At the DFT (r2SCAN) level, Zr5CN4 (I4/m) shows a net magnetic moment of 0.00 μB per atom.
At the r²SCAN+rVV10 level, Pd3S8 (R-3) shows a net magnetic moment of 0.00 μB per atom.
According to DFT (r2SCAN), NiBe (Cmcm) has a net magnetic moment of 0.00 μB per atom.
At the r²SCAN+rVV10 level, KLiO (Cmce) shows a net magnetic moment of 0.00 μB per atom.
At the r²SCAN+rVV10 level, Ca2Sn5Te8 (P4/mmm) shows a net magnetic moment of 0.00 μB per atom.
At the DFT (r2SCAN) level, MoRu3 (P-6m2) shows a net magnetic moment of 0.00 μB per atom.
According to DFT (r2SCAN), CsSn15Te15I (P1) has a net magnetic moment of 0.00 μB per atom.
According to DFT (r2SCAN), iron palladium (C2/m) has a net magnetic moment of 1.70 μB per atom. Experimentally, Fe0.5Pd0.5 (alloy, Fm-3m) has a saturation moment per atom of 1.586 μB.
According to DFT (r2SCAN), Hf2BTe (P63/mmc) has a net magnetic moment of 0.00 μB per atom.
According to r²SCAN+rVV10, Cs2AuTl2In4 (I4/mmm) has a net magnetic moment of 0.00 μB per atom.
According to DFT (r2SCAN), Ti3Ir2O10 (Cmmm) (remark: the magnetic order is undecided) has a net magnetic moment of 0.01 μB per atom.
At the DFT (r2SCAN) level, Ba2NiGe2 (C2/m) shows a net magnetic moment of 0.00 μB per atom.
According to DFT (r2SCAN), iron(III) tellurite (P63/m) has a net magnetic moment of 0.00 μB per atom.
At the DFT (r2SCAN) level, GaV3O9 (C2/c) shows a net magnetic moment of 0.00 μB per atom.
According to r²SCAN+rVV10, OsTe2 (Pnnm) has a net magnetic moment of 0.00 μB per atom.
At the DFT (r2SCAN) level, Li3Ag4CuCd4In8S20 (I-4) shows a net magnetic moment of 0.00 μB per atom.